First-principles data

LDA run on ScAlN2 in Cm finished: heat of formation = -1.82 eV atom⁻¹
MACE-MPA-0 (machine-learned potential) run on BaCO3 in R32 finished: heat of formation = -2.40 eV atom⁻¹; vs observed: BaCO3 (Pnma): formation enthalpy = -1213 kJ/mol (at 298 K)
PBEsol run on Sc2InGaO6 in P-6m2 finished: heat of formation = -2.60 eV atom⁻¹
PBEsol run on silver ferrite in C2/m, #12 finished: heat of formation = -0.82 eV atom⁻¹
PBE run on La2Ag4MgTl in P4/mmm, #123 finished: heat of formation = -0.28 eV atom⁻¹
PBE run on GaB6P7 in R3m, #160 (remark: doubtful: it includes the strain energy of another functional's geometry) finished: heat of formation = -0.31 eV atom⁻¹
LDA run on Ag5CuIn2 in Pmm2, #25 (remark: doubtful: it includes the strain energy of another functional's geometry) finished: heat of formation = 0.02 eV atom⁻¹
AM05 run on Au3Ag2Cu7 in P-4m2, #115 (remark: doubtful: it includes the strain energy of another functional's geometry) finished: heat of formation = -0.01 eV atom⁻¹
r²SCAN run on ordered KCd0.5Zn0.5P in P-6m2, #187 finished: heat of formation = -0.50 eV atom⁻¹
r²SCAN+D4 run on ordered InSe0.75S0.25 in P3m1, #156 (remark: doubtful: it includes the strain energy of another functional's geometry) finished: heat of formation = -0.68 eV atom⁻¹
MACE-MPA-0 (machine-learned potential) run on HfNbSiGeO8 in I-4m2, #119 finished: heat of formation = -2.74 eV atom⁻¹
WC run on ordered Hf0.5Ti0.5N in C2/m, #12 (remark: doubtful: it includes the strain energy of another functional's geometry) finished: heat of formation = -2.12 eV atom⁻¹
PBE run on TaCrC2 in R-3m (remark: doubtful: it includes the strain energy of another functional's geometry) finished: heat of formation = -0.22 eV atom⁻¹
PBE+D3 run on Ba2S3 in I41md, #109 finished: heat of formation = -1.78 eV atom⁻¹
revPBE run on LaNiO3 in R-3c finished: heat of formation = -2.08 eV atom⁻¹
PBE run on Mg3SmMnCu in Cmmm, #65 finished: heat of formation = 0.04 eV atom⁻¹
SevenNet-0 (machine-learned potential) run on ordered Mg0.5Zn0.5O in Cmmm, #65, started as Cmmm (form 1) finished: heat of formation = -2.04 eV atom⁻¹
PBE run on CuCdGe2O6 in R3, #146 finished: heat of formation = -1.23 eV atom⁻¹
SevenNet-0 (machine-learned potential) run on Pb2HfTiO6 in Amm2 finished: heat of formation = -2.47 eV atom⁻¹
SevenNet-l3i5 (machine-learned potential) run on WSi2C3 in Imm2, #44 finished: heat of formation = 0.17 eV atom⁻¹
PET-MAD-S 1.6 (machine-learned potential) run on ordered Sn1.5Ge0.5SiN4 in Pm, #6 finished: heat of formation = -0.18 eV atom⁻¹
AM05 run on ordered Cd0.5Zn0.5Te in P63mc, #186 finished: heat of formation = -0.30 eV atom⁻¹
rev-vdW-DF2 run on CdSiAsBr in P3m1, #156 finished: heat of formation = 0.09 eV atom⁻¹
r²SCAN run on KLaHf2O6 in Fm-3m finished: heat of formation = -3.45 eV atom⁻¹